With DFT (PBE), we obtain for silicon (Si) [C2/c, no. 15] (non-spin-polarized) a volume of 17.6 Å³ per atom. In the lab, Si (Fd-3m) shows a volume of 20.02 Å³/atom (300 K, diffraction).

Calculations on Tl3BiCl6 [P4_2/m, no. 84] with r2SCAN+rVV10 yield a volume of 29.0 Å³ per atom.

With HSE06 hybrid DFT, we obtain for MgNiO(OH)F [P3m1, no. 156] a volume of 9.7 Å³ per atom.

With r2SCAN meta-GGA, we obtain for Ba3SrNb2O9 [P-3m1] a volume of 15.7 Å³ per atom. When Ba3SrNb2O9 (P63/mmc) is measured, the volume is 16.33 Å³/atom (diffraction).

Calculations on CrTi3O8 [P-4m2, no. 115] with r2SCAN+U yield a volume of 11.2 Å³ per atom.

Calculations on Ni4Be3B [Im-3m] with r2SCAN meta-GGA yield a volume of 8.4 Å³ per atom.

Calculations on potassium peroxide (KO) [Cmce, no. 64] with DFT (PBE) yield a volume of 19.7 Å³ per atom. Experimentally, KO (Cmce) has a volume of 19.10 Å³/atom (diffraction).

With r2SCAN meta-GGA, we obtain for Ca3Mn3Sn2Ge [P-62m, no. 189] a volume of 23.5 Å³ per atom.